Simulation summary

| compound | symmetry | system | theory | result | experiment |
|---|---|---|---|---|---|
| Al3NPAs | Imm2 | +1% uniaxial strain along [010] | PBEsol | total energy per atom referenced to zero strain 0.692 meV/atom; uniaxial stress (tension positive) 1.310 GPa | - |
| monoclinic Li6YLuAs4 | C2/m | - | PBEsol | V/N 17 Å³ per atom | - |
| tetragonal AlB2N3 | I-4m2 | -0.5% biaxial strain in the (001) plane | RS-DDH | calculated direct band gap 5.492 eV | - |
| CrVO4-type GaPO4 | - | - | r2SCAN | calculated band gap 4.1 eV | GaPO4 (P3121): band gap 7.1 eV |
| PdPt2Pb2 | R-3m | - | MS1 | E_form -0.1 eV per atom | - |
| ScPt2Sn | P63/mmc | - | PBEsol | resistivity ρ at 300 K 20 μΩ-cm | - |
| monoclinic In3GaP2As2 | Cm | - | HSE06 | calculated band gap 1.0 eV | - |
| SnPb3F4Br4 | Cm | - | HSE06 | calculated band gap 3.3 eV | - |
| Os3Al | Fm-3m | - | r2SCAN | ρ 17.62 g/cm³; avg. NN distance rNN 2.635 Å; lattice parameter along the a axis 6.085 Å; mean bond length between the Os site and its 8 nearest neighbours 2.635 Å | - |
| tetragonal Cs2PdH4 | P4_2/mnm | +2.4% uniaxial strain along [001] | B3PW91 | calculated direct band gap 4.586 eV | - |
| MgCd3S4 | R3m | - | DD-RSH-CAM | calculated direct band gap 3.068 eV | - |
| cubic In3GaBi4 | P-43m | - | BEEF-vdW | E_form 0.0 eV per atom | - |